| formula | space group | case | functional | remark | result | measured |
|---|---|---|---|---|---|---|
| ordered Hf0.5Ti0.5O2 | P2_1/m, no. 11 | neutral O vacancy (next to 2 Hf and 1 Ti), 24-atom cell, from the pure elements | DFT-r2SCAN | - | formation energy E_f 6.1 eV | - |
| Mg2ZnCdCl8 | P-1 | - | MACE-MPA-0+D3(BJ) (machine-learned potential) | - | E_form -1.7 eV atom⁻¹ | - |
| ordered Hf0.5Zr0.5O2 | P2_1/m, no. 11 | (001) slab, 21.4 Å film | revPBE | doubtful: the cells may differ in a second way, such as a distortion that only some of them made, so their differences needn't come from the stated change | electron affinity (EA) 2.1 eV | - |
| lead bromide | R-3m, no. 166 | isolated sheet, 2 layers | rev-vdW-DF2 | - | calculated minimum vertical band gap 2.726 eV | bulk PbBr2 (Pnma): optical gap = 3.93 eV (8 K, two-photon excitation spectroscopy) |
| ordered WSe1.5S0.5 | Cm, no. 8 | isolated sheet, 1 layer | r²SCAN+D3(BJ) | - | cleaving energy 0.4 J m⁻² | - |
| InGa4AlN6 | Cm, no. 8 | (010) slab, 9.8 Å film | DFT-PBE | - | electron affinity (EA) 4.4 eV | - |
| A15 niobium-germanium | Pm-3n, no. 223 | - | DFT-PBEsol | doubtful | DOS within ~0.4 eV of EF 1.009 states/eV per atom | - |
| yttrium niobate | P2/c, no. 13 | neutral H interstitial defect, 24-atom cell | r²SCANh | - | calculated largest Eg near the Fermi energy 3.723 eV; calculated E_gap (HOMO-LUMO) 0.756 eV; total spin moment ms of the cell 1 μ_B; maximum site-projected spin moment 0.666 μ_B | undoped YNbO4 (C2/c): band gap = 4.4 eV (transmittance) |
| Al2O3 | R3m | (11-20) surface, 6.1 Å film | MACE-MPA-0 (machine-learned potential) | - | surface energy γ 1.0 J m⁻² | Al2O3 (phase not stated): mean surface energy = 0.905 J/m² (face) |
| RuWO5 | Pmma, no. 51 | Nb at the W position, 1 in 4 | RPBE | doubtful: it includes the strain energy of another functional's geometry | substitution energy E_sub -1.7 eV | - |
| ZrSn3Se8 | - | sheet | DFT-PBE | - | electron affinity (EA) 5.8 eV | - |
| ordered Mg0.5Zn0.5O | P3m1, no. 156 | N at the O position (site 1 of 8), 1 in 24 | DFT-PBEsol | - | total spin moment ms of the cell 1 μ_B; maximum site-projected spin moment 0.649 μ_B | - |